Simulation summary

| Compound | Space group | experiment | Functional | Remark | Volume per atom [Å³/atom] |
|---|---|---|---|---|---|
| YAG (Y3Al5O12) | Ia-3d | volume = 10.80 Å³/atom (293 K, diffraction) | optB86b-vdW | - | 11 |
| CaC2-type BaC2 | - | - | RPBE | - | 24 |
| La3S4 | I-43d | volume = 23.52 Å³/atom (diffraction) | DFT (PBEsol) | - | 23 |
| FeBr2 | P-3m1 | volume = 25.63 Å³/atom (293 K, diffraction) | DFT (PBE) | - | 29 |
| orthorhombic CaCl2 | Pnnm | volume = 28.09 Å³/atom (diffraction) | SCAN | - | 28 |
| Mg7Si4O14(OH)2 | C2 | Mg7Si4O14(OH)2 (Pmma): volume = 9.28 Å³/atom (diffraction) | AM05 | - | 9 |
| Fe2Mo3O8 | P63mc | volume = 11.20 Å³/atom (diffraction) | optB86b-vdW | - | 11 |
| Tl4Nb2S11 | P-1 | volume = 25.44 Å³/atom (diffraction) | PBE0 | - | 28 |
| α-Zn3P2 | P42/nmc | volume = 18.59 Å³/atom (diffraction) | DFT (PBE) | - | 19 |
| Na2SiO3 | Cmc21 | volume = 12.58 Å³/atom (diffraction) | r2SCAN+rVV10 | - | 13 |
| tetragonal Mo5Si3 | - | volume = 14.17 Å³/atom (diffraction) | PET-OMATPES (a learned potential that was trained on r2SCAN), at its own relaxed structure and not DFT's | - | 14 |
| rutile-type MnF2 | - | volume = 13.11 Å³/atom (diffraction) | r2SCAN+rVV10 | - | 13 |
| ZrIrSn | P-62c | ZrIrSn (P-62m): volume = 18.88 Å³/atom (diffraction) | BLYP | - | 20 |
| Ni3Sn4 | C2/m | volume = 17.86 Å³/atom (diffraction) | RPBE | - | 19 |
| Pb2(VO)3(SeO3)5 | Pnma | volume = 14.74 Å³/atom (293 K, diffraction) | PBE+U | - | 16 |
| RuSe2 | Pa-3 | volume = 17.42 Å³/atom (diffraction) | r2SCAN meta-GGA | - | 18 |
| NaV2O4 | C2/c | volume = 11.58 Å³/atom (293 K, diffraction) | LAK | - | 12 |
| Ir2S3 | Pbcn | - | revPBE+D3 | - | 15 |
| CsCl-type TiNi | - | TiNi (P21/m): volume = 13.73 Å³/atom (diffraction) | MS2 | - | 13 |
| L12 FeNi3 | Pm-3m | volume = 11.14 Å³/atom (diffraction) | vdW-DF3-opt2 | - | 11 |
| Bi2Mo3O12 | P21/c | volume = 14.13 Å³/atom (296 K, diffraction) | r2SCAN+D3 | D3 may have made this false | 14 |
| AlB2-type HfB2 | P6/mmm | volume = 9.90 Å³/atom (diffraction) | MS2 | - | 10 |
| IrSi3 | P63mc | volume = 13.57 Å³/atom (diffraction) | r2SCAN+D3 | - | 15 |
| Y5Sn3 | P63/mcm | volume = 28.03 Å³/atom (diffraction) | PBE0 | - | 28 |